DFT results

Co4Al5Si3 (P-43m) by PET-OMAD-S (machine-learned potential) → G_Hill 60.35 GPa, VRH-averaged elastic modulus E 158.4 GPa, highest phonon frequency at q = 0 for the cell used in the calculation 361.7 cm⁻¹, ΔH_mix relative to CoSi2 (Fm-3m) and CoAl2 (Fm-3m) -29.78 meV atom⁻¹, Voigt-Reuss-Hill Poisson ratio ν_VRH 0.312, speed of sound (longitudinal, polycrystalline) 6.952 km/s
tetragonal KNi2Se2 (I4/mmm, no. 139) by DFT (PBEsol) (remark: doubtful) → e-ph resistivity at 300 K (I ∥ ab) 86.06 micro-ohm cm, phonon-limited electrical resistivity ρc at 300 K 213.8 micro-ohm cm, λe-ph 0.920, electron mean free path at 300 K 1.431 nm [experimental value: resistivity 350 μΩ cm (polycrystal, 295 K)]
triclinic BaB2SiSe6 (P1, no. 1) by DFT (PBEsol) → Debye temperature ΘD from the average sound velocity 262.1 K
tetragonal ZnAt2 (P4_2/nmc, no. 137) by RS-DDH → computed band gap 2.7 eV